First-principles data

DFT (PBE) run on Ti2TaNbW4 (P2/m), -0.75% uniaxial strain along [100] finished: D(E) averaged from about 0.2 eV below to about 0.2 eV above E_F = 1.157 states/eV per atom
r²SCAN+rVV10 run on NaAsSe2 (R-3m) finished: cell volume per atom = 22.7 Å³/atom [observed: NaAsSe2 (Pc): volume = 25.47 Å³/atom (100 K, diffraction)]